Calculations on Zr₂WSn (F4̄3m) with DFT-r2SCAN yield a V/N of 19.7 Å^3/atom.

Calculations on TlLu5Se8 (C2/m) with r2SCAN+rVV10 yield a V/N of 27.6 Å^3/atom.

With DFT-r2SCAN, we obtain for AgMn₂O₄ (C2/c) a V/N of 11.3 Å^3/atom.

Calculations on chalcopyrite LiInTe₂ with HSEsol yield a V/N of 32.4 Å^3/atom.

Calculations on LiLuPtIn (F4̄3m) with DFT-r2SCAN yield a V/N of 18.4 Å^3/atom.

With DFT-r2SCAN, we obtain for Li₂TeO₃ (P1̄) a V/N of 13.9 Å^3/atom. Measurements on Li2TeO3 (C2/m) find a volume of 27.53 Å³/atom (diffraction).

Calculations on La9Ni2Sb3As6 (R-3m) (no spin) with DFT-r2SCAN yield a V/N of 28.5 Å^3/atom.

Calculations on AgBaYTe₃ (Cmcm) with DFT-r2SCAN yield a V/N of 32.8 Å^3/atom. Experimentally, it has a volume of 31.42 Å³/atom (diffraction).